First-principles data

r2SCAN+rVV10 predicts that SiP2S6 (space group No. 146) has a volume of 20.5 Å³ per atom.

r2SCAN+U predicts that SrMn2O3 (space group P-3m1) has a volume of 12.8 Å³ per atom.

r2SCAN+rVV10 predicts that LiGeTaO5 (space group No. 14) has a volume of 12.7 Å³ per atom. Experimentally, it has a volume of 12.50 Å³/atom (173 K, diffraction).

HSEsol gives KGeSb (space group No. 160) a volume of 31.1 Å³ per atom.

r2SCAN gives YI3 (space group R-3c) a volume of 42.3 Å³ per atom. As measured, YI3 (R-3) has a volume of 42.23 Å³/atom (293 K, diffraction).

r2SCAN predicts that ordered NaIn0.5Ga0.5Sn2 (space group No. 122) has a volume of 28.6 Å³ per atom.

r2SCAN predicts that CuPt-ordered In0.5Ga0.5P (space group No. 160) has a volume of 23.0 Å³ per atom.

r2SCAN+rVV10 predicts that TaC (space group P63/mmc) has a volume of 11.0 Å³ per atom. As measured, TaC (Fm-3m) has a volume of 11.04 Å³/atom (diffraction).

r2SCAN gives Ta2Nb2V7Ge (space group No. 164) a volume of 15.0 Å³ per atom.

r2SCAN+U predicts that Ti4V2O11 (space group P-1) has a volume of 10.5 Å³ per atom.

r2SCAN predicts that ordered Ba0.5Sr0.5VO3 (space group No. 123) has a volume of 11.8 Å³ per atom.

rev-vdW-DF2 predicts that CsBi(CO3)2 (space group No. 15) has a volume of 15.6 Å³ per atom.

r2SCAN+rVV10 predicts that ScTiH4 (space group P4/mmm) has a volume of 8.0 Å³ per atom.

r2SCAN predicts that Pd5CdS (space group P4/mmm) has a volume of 15.7 Å³ per atom.

r2SCAN+U gives ordered W0.5Mo0.5O3 (space group No. 14) a volume of 13.4 Å³ per atom.

HSE06 gives Sc2(CHN2)(CH2O2N)(OH)2F2 (space group No. 1) a volume of 11.3 Å³ per atom.

r2SCAN+rVV10 predicts that GeSi5 (space group No. 51) has a volume of 20.4 Å³ per atom.

r2SCAN gives SrCa2 (space group No. 71) a volume of 47.3 Å³ per atom.

r2SCAN predicts that ZnSnO2F2 (space group No. 47) has a volume of 11.9 Å³ per atom.

PBEsol gives PdHgAs (space group No. 139) a volume of 19.0 Å³ per atom.

r2SCAN gives HfTa4AlGe2 (space group I4/mcm) a volume of 17.1 Å³ per atom.

r2SCAN predicts that WRh2 (space group P21/m) has a volume of 14.2 Å³ per atom.

r2SCAN+rVV10 gives Fe3RuS8 (space group No. 10) a volume of 13.9 Å³ per atom.

r2SCAN gives AgPb2Cu2(AsO4)3 (space group No. 88) a volume of 13.0 Å³ per atom.